With PET-OMat-S (machine-learned potential), we obtain for B₃NP₂ in Imm2, no. 44 a heat of formation of -0.38 eV/atom.

Calculations on TiRhAl₂ in P4/mmm, no. 123 with MACE-MPA-0 (machine-learned potential) (remark: without LO-TO splitting) yield a highest optical phonon frequency at Γ of 336 cm⁻¹.

Calculations on Li₄ZnCd₃As₄ in P4̄3m, no. 215 with DFT-PBEsol yield a polycrystalline shear wave velocity of 2.576 km/s and a Debye temperature Θ_D from the average sound velocity of 316.5 K.

Calculations on CsLi3F4 in Pm-3m with DFT-PBE yield a V/N of 17.2 Å3/atom.

Calculations on InAlP₂ in P3m1, no. 156 (+0.8% (0001) biaxial strain) with DFT-PBEsol yield a compression modulus of 72 GPa.

With DFT (r2SCAN), we obtain for zinc-blende AlAs in F-43m (at 6 GPa) a V/N of 21.4 Å3/atom. In experiments on AlAs (F-43m) at ambient pressure, the volume is 22.67 Å³/atom (diffraction).

With BLYP, we obtain for TiMoCo₆ in P6̄m2, no. 187 a DOS near E_F (about ±0.2 eV) of 0.923 states/eV per atom.

Calculations on TiSi₂C₃ in P3m1, no. 156 (+1.5% (0001) biaxial strain) with DFT-PBEsol yield a min. optical phonon freq. at Γ (imag. as negative) of 137.3 cm⁻¹, an average lattice thermal conductivity at 300 K of 112.9 W m⁻¹ K⁻¹, a 300 K lattice thermal conductivity (LTC) transverse to the c axis of 140.2 W m⁻¹ K⁻¹, a lattice thermal conductivity κ_L along c at 300 K of 58.35 W m⁻¹ K⁻¹ and a mean κ_lat of the monoisotopic crystal at T = 300 K of 127.0 W m⁻¹ K⁻¹.

With DFT-PBEsol, we obtain for TiWAl6 in P4/mmm an a-axis lattice constant of 3.792 Å, a unit-cell edge length c of 8.395 Å, a mass density of 5.416 g cm⁻³ and a mean NN distance of 2.681 Å.

With DFT-PBEsol, we obtain for In₃AlAs₄ in P4̄m2, no. 115 a mass density of 5.204 g cm⁻³, a mean NN distance of 2.574 Å, an a-axis lattice constant of 4.234 Å, a unit-cell edge length c of 11.95 Å and an average nearest-neighbor distance at the 4-coordinate As site of 2.592 Å.

With MACE-MPA-0 (machine-learned potential), we obtain for NbMo₃N₄ in P6̄m2, no. 187 a V/N of 10.2 Å3/atom.

Calculations on B1 lead sulfide with PET-OMat-S (machine-learned potential) yield a V/N of 27.0 Å3/atom. Measurements on it find a volume of 25.91 Å³/atom (150 K, diffraction).

Calculations on AuInO2 in P63/mmc with revPBE (remark: doubtful) yield a DOS near E_F (about ±0.2 eV) of 0.047 states/eV per atom.

Calculations on NbMo₃ in P4/mmm, no. 123 with DFT-PBEsol (remark: without LO-TO splitting) yield a highest optical phonon frequency at Γ of 272 cm⁻¹.

Calculations on MgZnO2 in P3m1 with GW (G0W0@PBE) yield a computed direct gap E_g,dir of 3.516 eV. When MgZnO2 (alloy, P63mc) is measured, the band gap is 4.5 eV (film).

Calculations on zinc telluride (ZnTe) in F4̄3m, no. 216 (+1% [111] uniaxial strain) with GLLB-SC yield a computed E_gap of 2.03 eV. Experiment gives unstrained ZnTe (F-43m) a band gap of 2.39 eV (2 K).

With PET-OMat-S (machine-learned potential), we obtain for TaNbN₂ in P6̄m2, no. 187 (superlattice period 1 + 1) a V/N of 11.0 Å3/atom.

Calculations on K₄CdP₂ in R3̄m, no. 166 with PBE0@PBE yield a computed direct gap E_g,dir of 2.215 eV.

Calculations on tantalum phosphide (TaP) in P6₃/mmc, no. 194 with DFT-PBEsol (remark: doubtful) yield an electron-phonon coupling constant λ of 0.377.

Calculations on NaNCO in R3m, no. 160 ((0001) plane strained biaxially by +2%, remaining dimensions unchanged) with DFT (r2SCAN) yield a reciprocal of the direction-averaged inverse hole effective mass of 2.458 m₀, an elastic strain energy of 1.372 meV/atom and an average in-plane normal stress (+ tensile, − compressive) of 1.020 GPa.

Calculations on CdZnSe₂ in P3m1, no. 156 with r²SCAN+D3(BJ) yield a computed E_gap of 1.27 eV. Experiment gives CdZnSe2 (alloy, F-43m) a band gap of 2.1 eV (experimental value quoted from Adachi's 2009 compilation).

With MACE-MPA-0 (machine-learned potential), we obtain for Ti₂CuAl in P4/mmm, no. 123 a V/N of 15.3 Å3/atom.

With DFT (LDA), we obtain for Janus SnSSe ((0001) plane strained biaxially by +3%, remaining dimensions unchanged) a min. optical phonon freq. at Γ (imag. as negative) of 143.4 cm⁻¹.

Calculations on zincblende beryllium sulfide (+1.5% [111] uniaxial strain) with GW (G0W0@PBE) yield a computed E_gap of 4.38 eV. In experiments on unstrained BeS (F-43m), the band gap is 5.5 eV.

Calculations on CaAl₂Si₂ in P3̄m1, no. 164 with DFT (LDA) yield a V/N of 20.1 Å3/atom. Measurements on it find a volume of 21.11 Å³/atom (diffraction).

With PET-OMat-S (machine-learned potential), we obtain for SrZn5 in P6/mmm a heat of formation of -0.21 eV/atom.

Calculations on B2 MgAg with DFT-PBEsol yield a mass density of 6.195 g cm⁻³, a mean NN distance of 2.844 Å, an a-axis lattice constant of 3.284 Å and an average nearest-neighbor distance at the 8-coordinate Ag site of 2.844 Å. In experiments on it, the density is 6.05 g/cm³ (beta', single crystal, 250 K) and a = 3.28 Å (diffraction).

With DFT-PBE, we obtain for MoHfC₂ in P3̄m1, no. 164 (at the lattice parameters of MoVC₂) a DOS near E_F (about ±0.2 eV) of 0.647 states/eV per atom and a mean magnitude of the group velocity on the Fermi surface of 3.216 10⁵ m/s.

With DFT (r2SCAN), we obtain for thallium hexafluorosilicate (Tl₂SiF₆) in Fm3̄m, no. 225 a V/N of 16.6 Å3/atom.

Calculations on ScGaPAs in P3m1, no. 156 with PW91 (remark: doubtful) yield a reciprocal of the direction-averaged inverse hole effective mass of 0.190 m₀.

With DFT (r2SCAN), we obtain for Heusler LiPd₂Ge in Fm3̄m, no. 225 an a-axis lattice constant of 6.027 Å, a mass density of 8.874 g cm⁻³ and a mean NN distance of 2.610 Å. Experiment gives it a = 6.008 Å (Heusler L21, 300 K, powder XRD).

Calculations on aluminum hydride (AlH₃) in R3̄c, no. 167 ((0001) plane strained biaxially by +1.5%, remaining dimensions unchanged) with DFT-PBE yield an elastic strain energy of 0.317 meV/atom and an average in-plane normal stress (+ tensile, − compressive) of 0.732 GPa.